Computed values

r²SCAN run on Sc6Te5S (10-1) in C2/m finished: adsorption energy of whole H2 in r2SCAN = -0.17 eV
HSE06+D3 run on CsYZnTe3 in Cmcm finished: volume = 33.6 Å³ per atom [measured: volume = 35.46 Å³/atom (153 K, diffraction)]
r²SCAN+rVV10 run on CaCdGa in Pnma finished: shear modulus = 34 GPa, Young's modulus = 85 GPa
r²SCAN run on Zn16Ti7SnO32 (22-1) in C2/m (remark: may be polar) finished: surface energy = 1.39 J/m²
r²SCAN run on NaErP2S6 in P-1 finished: bulk modulus = 30 GPa
r²SCAN run on MgTi2N3 (102) in Pnma finished: surface energy = 1.51 J/m²
DD-r²SCANH with spin-orbit coupling run on Ag2ZrTeO6 in R-3 finished: calculated band gap = 4.26 eV
r²SCAN+rVV10 run on Sc4SbS2 in Cmcm finished: shear modulus = 49 GPa, Young's modulus = 125 GPa